vysotskite (PdS) (space group P42/m) | PBEsol | computed E_g: 0.00 eV; vs measured: band gap 1.6 eV (approximate, n-type)
YCuIn intermetallic (space group P-62m), (10-10) surface plane, 12.9 Å thick film | HSE06 | computed E_g: 0.00 eV
HgCu₂GeS₂Se₂ (space group Fmm2), (110) surface plane, 8.4 Å thick film | PBEsol | computed E_g: 0.00 eV
Sr₂Ba₂SeTe₃ (space group Cmmm) | r2SCAN | computed E_g: 2.07 eV
TlHCl2 (space group P21/m), sheet, 1 layer | SCAN+rVV10 | computed E_g: 3.66 eV
Hg₅S₃Se₂ (space group C2), (100) surface plane, 9.5 Å thick film | WC | computed E_g: 0.95 eV
Ti₂Co₃Al intermetallic (space group Cmmm), (100) surface plane, 4.1 Å thick film | PBEsol | computed E_g: 0.00 eV
PdAuCuSn₂ intermetallic (space group P3m1), (11-20) surface plane, 4.4 Å thick film | HSE06 | computed E_g: 0.00 eV
WMoS₂Se₂ (space group P2/m) | B3PW91 | computed E_g: 1.95 eV; vs measured: WMoS2Se2 (alloy, P63/mmc): optical gap 1.74 eV (nanostructure, UV-Vis absorbance)
IrSiTe (space group P2₁/c), (001) surface plane, 8.7 Å thick film | HSE12s | computed E_g: 0.00 eV
V7Ru (space group I4/mmm), (100) surface, 10.5 Å film | HSE12 | computed E_g: 0.00 eV
Sc₂IrPt intermetallic (space group P4/mmm), (110) surface plane, 4.5 Å thick film | HISS | computed E_g: 0.00 eV
MgGeF₄ (space group P1), ultrathin sheet, layer count 1 | HSE06 | computed E_g: 6.74 eV
magnesium manganese silicide MgMnSi (space group P4/nmm), (100) surface plane, 7.6 Å thick film | LDA | computed E_g: 0.00 eV
B₄PAs₂Sb (space group Cm), (010) surface plane, 3.4 Å thick film | HSE06 | computed E_g: 1.94 eV
Mg2ScSn3, (100) film, about 9 Å thick ({110} on the underlying tetragonal axes), with Zn for the outermost Mg | HSE06 | computed E_g: 0.00 eV
alpha″-Fe₈N | HSE06 | computed E_g: 0.00 eV
titanium rhodium silicide Ti₂RhSi₂ (space group P4/mbm), (100) surface plane, 12.2 Å thick film | r2SCAN+SOC | computed E_g: 0.00 eV
Bi₂Sb₂S₃Se₃ (space group Pmc2₁) | HSE06+D3(BJ) | computed E_g: 1.53 eV
BiSbS2I2 (space group Pmn21), sheet, 1 layer | GLLB-SC (remark: doubtful: the k-points may have missed a band edge, or a crossing of bands) | computed E_g: 3.05 eV
PbCa₄GeO₈ (space group Cmmm) | r2SCAN | computed E_g: 2.39 eV
zirconium titanium nitride ZrTi₃N₄ (space group I4/mmm), (100) surface plane, 6.5 Å thick film | PBEsol | computed E_g: 0.00 eV
epsilon-InSe, ultrathin sheet, 3L | HSE06@PBE | computed E_g: 1.46 eV; vs measured: InSe (P-6m2): optical gap 1.9 eV (film, 2 layers, 300 K, photoluminescence)
RhCo₄ intermetallic (space group I4/mmm), (110) surface plane, 5.4 Å thick film | HSE06 | computed E_g: 0.00 eV